Calculated properties

1. Ga2NP (Pmm2): r2SCAN volume 15.4 Å³/atom
2. K2Se (#62): PBEsol volume 33.2 Å³/atom; vs observed: K2Se (Fm-3m): volume = 37.69 Å³/atom (diffraction)
3. Y2AsN (P4/mmm): r2SCAN volume 20.0 Å³/atom
4. AgAuBr4 (C2/c): rVV10 volume 28.1 Å³/atom
5. Hf2ZnN (#166): PBEsol volume 15.1 Å³/atom
6. WO3 (P-421m), +1.5% biaxial strain in the (001) plane: r2SCAN volume 14.0 Å³/atom; vs observed: unstrained WO3 (P21/c): volume = 13.24 Å³/atom (diffraction)
7. TlMgInCl6 (#149): PBEsol volume 28.5 Å³/atom
8. B4 ZnO, ε_[1-100] = -1%, uniaxial: r2SCAN volume 11.8 Å³/atom; vs observed: unstrained ZnO (P63mc): volume = 11.80 Å³/atom (diffraction)
9. InAl4P3As2 (#44), -1.2% (001) biaxial strain: SevenNet-l3i5 (machine-learned potential) volume 22.7 Å³/atom
10. AgCu2AsTe4 (#121), +1.6% (001) biaxial strain: PET-OMAD-S (machine-learned potential) volume 27.7 Å³/atom
11. SnO2 (Ama2): r2SCAN volume 22.7 Å³/atom; vs observed: SnO2 (P42/mnm): volume = 11.91 Å³/atom (diffraction)
12. Cd2SeTe (#59): PBEsol volume 24.6 Å³/atom